Computed values

Q: What does r2SCAN give for orthorhombic W4IrPt3 (space group Fmm2, #42) (+0.8% uniaxial strain along [010])?
A: The mean atomic volume is 15 Å^3/atom.

Task: estimate the WC result for trigonal SnHgS2 (space group P-3m1, #164).
Answer: mean atomic volume 25 Å^3/atom

Q: What does BEEF-vdW give for trigonal TaMoSSe3 (space group P-3m1, #164) (at 8 GPa)?
A: The mean atomic volume is 19 Å^3/atom.

Q: What does PBEsol give for cubic HfCrRuAl (space group F-43m, #216) (spins parallel)?
A: The mean atomic volume is 15 Å^3/atom.

Task: estimate the LDA result for Mg2SeS (space group P-4m2) (-2% uniaxial strain along [100]).
Answer: mean atomic volume 24 Å^3/atom

Q: What does HSE06 give for Ba3IrO6 (space group C2/m) (+2.4% biaxial strain in the (010) plane)?
A: The mean atomic volume is 17 Å^3/atom.

Task: estimate the r2SCAN result for coesite (SiO2) (+2% biaxial strain in the (100) plane).
Answer: mean atomic volume 12 Å^3/atom
Experiment gives unstrained SiO2 (C2/c) a volume of 11.39 Å³/atom (diffraction).

Task: estimate the LDA result for rhombohedral ordered Sn0.75Ge0.25Se (space group R3m, #160) (+1% uniaxial strain along [0001]).
Answer: mean atomic volume 25 Å^3/atom